DFT results

compound	space group	system	functional	volume [Å³ per atom]	observed
tetragonal TaHf₃N₄	P4/mmm	-	HSE06 hybrid DFT	11.3	-
alpha-tungsten diphosphide	-	+1.5% uniaxial strain along [100]	HSE06 hybrid DFT	14.6	unstrained WP2 (C2/m): volume 14.60 Å³/atom (diffraction)
SnGeSe4	C2	-2% uniaxial strain along [100]	DFT (PBEsol)	28.3	-
tetragonal AlTi₄Mg₃	P4/mmm	-	r2SCAN meta-GGA	18.0	-
BaMgIn3	I-4m2	-	r2SCAN+D3(BJ)-ATM+SOC	29.0	-
trigonal TiAs₂O₆Cl₂	P3̄	-	HSE06+D3	20.0	-
body-centered cubic vanadium	-	started as R-3m	N12-SX	13.2	volume 13.72 Å³/atom (diffraction)
tetragonal PtWZr₆	I4/mmm	at 1.5 GPa	r2SCAN meta-GGA	20.5	-
monoclinic SnMgLi₂Se₄	P2/m	-	mBEEF	20.8	-
NbAs2	C2/m	-1.5% biaxial strain in the (100) plane	DFT (PBEsol)	17.3	unstrained NbAs2 (C2/m): volume 18.01 Å³/atom (295 K, diffraction)
orthorhombic ordered Mg₀.₄Zn₀.₂Cd₀.₄O	Imm2	-	MACE-MPA-0 (machine-learned potential)	14.0	-
trigonal GaIn₃NAs₃	P3m1	-	optB88-vdW	24.9	-
monoclinic Sr₂Sb₂O₂S₃	C2/m	+1.2% biaxial strain in the (001) plane	BEEF-vdW	23.2	-
trigonal Ga₄B₂As₅Sb	P3m1	-	r2SCAN meta-GGA	20.4	-
CdRhPdZn	F-43m	-	PET-MAD-S 1.6 (machine-learned potential)	15.1	-
orthorhombic ordered Mg₀.₅Zn₀.₅S₀.₂₅Te₀.₇₅	Pmm2	-	r2SCAN meta-GGA	28.4	-